Cu2W2O7 (P-1)
functional: r²SCAN
shear modulus: 26 GPa
Young's modulus: 68 GPa

Cd30SnSe21S11 (Cm), (11-1) surface
functional: r²SCAN
surface energy: 0.40 J/m2

manganese pyroarsenate (C2)
functional: r²SCAN
overpotential of oxygen evolution: 0.57 V
free energy of the step from OH to O: 1.80 eV
free energy of adsorbed OH: 0.45 eV
distance from 1.6 eV of the free energy of the step from OH to O: 0.20 eV

Na2MoTe4O12 (C2/c)
functional: r²SCAN
bulk modulus: 36 GPa

Sc4Al2O9 (P-3c1), (01-12) surface
functional: r²SCAN
semilocal ionisation energy: 6.18 eV
semilocal electron affinity: 1.28 eV

CuSc2AsS2 (R3m)
functional: r²SCAN+rVV10
magnetic moment: 0.00 μB/atom

TlAg15Mg8Ge8Se32 (P2)
functional: HSEsol
density: 5.24 g/cm³

magnesium aluminate spinel (Fd-3m)
functional: G0W0 from r²SCAN
least direct gap by G0W0 from r2SCAN: 8.80 eV
excess of the least direct gap over the band gap by G0W0 from r2SCAN: 0.00 eV

Y6Ni16Si7 (Fm-3m)
functional: r²SCAN
formation energy: -0.66 eV/atom

MnAg3In2 (Pm)
functional: r²SCAN
density: 9.01 g/cm³
energy above competing phases: 32 meV/atom
cohesive energy: 2.79 eV/atom
states at Fermi level: 0.25 per eV per atom

SnSiO2F4 (Cmme)
functional: r²SCAN+rVV10
density: 2.77 g/cm³
energy above competing phases: 105 meV/atom
cohesive energy: 4.90 eV/atom

Ba3Cu2Sc2O5Te2 (I4/mmm)
functional: the study of doping limits (r²SCAN, against HSE06's band edges)
n-type doping limit below the conduction-band bottom: 1.90 eV

MgIrB (P6_222)
functional: r²SCAN
volume: 12.6 Å³/atom

OsSiS (Pmn2_1)
functional: r²SCAN
electronic permittivity by r2SCAN: 15.40

KNa11BiNb3O16 (P1)
functional: r²SCAN
shear modulus: 42 GPa
Young's modulus: 104 GPa

LaSbS3 (P2_1/c), (100) surface
functional: the study of adsorption in HSE06 (starting from r²SCAN+rVV10's structures)
adsorption energy of H by HSE06: 0.71 eV

VRu2Ir (Cmcm)
functional: r²SCAN
spin polarisation of the current, negative for the minority spin: 10 %
lowest plasma frequency of any direction: 3.99 eV
highest plasma frequency of any direction: 5.71 eV
resistivity times mean free path: 9.3 10⁻¹⁶ Ω m²
resistivity times mean free path, along the best axis: 6.2 10⁻¹⁶ Ω m²
resistivity times mean free path, along the worst axis: 12.8 10⁻¹⁶ Ω m²

manganochromite (manganese chromite)
functional: r²SCAN+U
computed least direct gap: 2.93 eV
observed: band gap 2.5 eV (single crystal, 10 K, optical conductivity onset from reflectivity)

Y2Mg2Si2Te (R3m), (11-20) surface
functional: r²SCAN+rVV10
remark: perhaps lowered by a distortion
surface energy: 1.00 J/m2

Pt4CuAl (P2/m), (001) surface
functional: r²SCAN
surface energy: 1.05 J/m2

Sc4Ti3O12 (P-1)
functional: HSE
computed band gap: 4.59 eV

CuNbO4 (P2/c)
functional: r²SCAN
largest atomic moment: 1.02 μB
magnetisation: 0.00 T
lead of parallel spins over the best other order: -33 meV per magnetic atom

Os3Ga2Ge3 (P-4n2)
functional: r²SCAN
volume: 15.0 Å³/atom

Ba2Gd2Co6B6Br (P4/nmm)
functional: r²SCAN
remark: the magnetic order is undecided
largest atomic moment: 7.05 μB
magnetisation: 0.00 T
size of the spin polarisation at Fermi level: 0.00 %
lead of parallel spins over the best other order: -9 meV per magnetic atom